* PbLa2TiO6 in R-3, at 1.5 GPa: WC computed Eg (direct) 2.143 eV
* Ba2LaAg5Te6 in C2/m: PBEsol mean atomic volume 29.6 Å³/atom
* tetragonal perovskite SrRuO3 in I4/mcm, +0.75% uniaxial strain along [100]: PBEsol magnetic moment 0.32 μB per atom; vs measured: unstrained SrRuO3 (orthorhombic perovskite, Pnma): saturation moment per atom = 0.28 μB
* Au2PbS3 in Cc, +0.5% uniaxial strain along [010]: PBE d_max from Au to its first coordination shell 2.313 Å
* Sc3Al2InN6 in P31m: rev-vdW-DF2 electron effective mass m* 0.31 m_0
* ordered Ge0.5Sn2.5N4 in F-43m, -3% uniaxial strain along [001]: PBEsol (remark: doubtful) mh* (harmonic average over directions) 0.733 m_0
* pseudobrookite-type MgTi2O5: r2SCAN (remark: doubtful) electron effective mass m* 1.89 m_0
* antifluorite Rb2S in Fm-3m, -3% biaxial strain in the (001) plane: PBE low-frequency dielectric constant 6.1
* SnC6 in P6/mmm: PBE density of electronic states g(E) within roughly 0.2 eV on either side of the Fermi level 0.251 states/eV per atom
* BN in P63/mmc, started as NiAs type: MACE-MPA-0 (machine-learned potential) (remark: doubtful: it includes the strain energy of another functional's geometry) ΔE (vs. Fmm2 phase) 1704 meV per atom
* PbBr2, isolated sheet: PBE (remark: doubtful) mh* (harmonic average over directions) 2.414 m_0
* NaFeAs in P4/nmm, +1% uniaxial strain along [001]: PET-OMat-S (machine-learned potential) mean atomic volume 18.2 Å³/atom
* BaZrS3 in P63/mmc: PBE a 6.928 Å, c-axis length 6.257 Å, calculated density 4.147 g/cm3, mean NN distance 2.745 Å
* FeTeSe in Pmn21, -0.75% uniaxial strain along [010]: PBE mean atomic volume 19.4 Å³/atom
* ordered MnSe0.5Te0.5 in P-6m2, -2.4% uniaxial strain along [0001]: AM05 Fermi-surface average of vF 3.137 10⁵ m/s, maximum local spin moment 3.741 μ_B
* Pb3GeSn2 in P3m1: PBE formation energy from the elements 0.18 eV/atom
* BaAl2HfO6 in P4/mmm: rev-vdW-DF2 mh* (harmonic average over directions) 2.043 m_0
* ZrN in P63/mmc, +1.5% uniaxial strain along [11-20]: CHGNet 0.3.0 (machine-learned potential) mean atomic volume 12.3 Å³/atom; vs measured: unstrained ZrN (Fm-3m): volume = 11.99 Å³/atom (diffraction)
* hexagonal GdCu5, -1% biaxial strain in the (0001) plane: PBEsol strain perpendicular to the (0001) plane 0.923 %
* NdAlSi in I41md: PBE computed band gap Eg 0.00 eV
* ZrSn4S8Se2 in P3m1, +1.5% biaxial strain in the (0001) plane, other dimensions held: HSE06@PBE computed band gap Eg 1.55 eV
* Ga3Al5N3As5 in Cm, +1% biaxial strain in the (100) plane: PBEsol strain energy 1.566 meV per atom, mean in-plane stress (negative in compression) 1.391 GPa
* BVCSn in P3m1: revPBE (remark: doubtful: it includes the strain energy of another functional's geometry) formation energy from the elements 0.26 eV/atom
* Cs2RbYCl6 in Fm-3m: PBE (remark: doubtful) mh* (harmonic average over directions) 3.030 m_0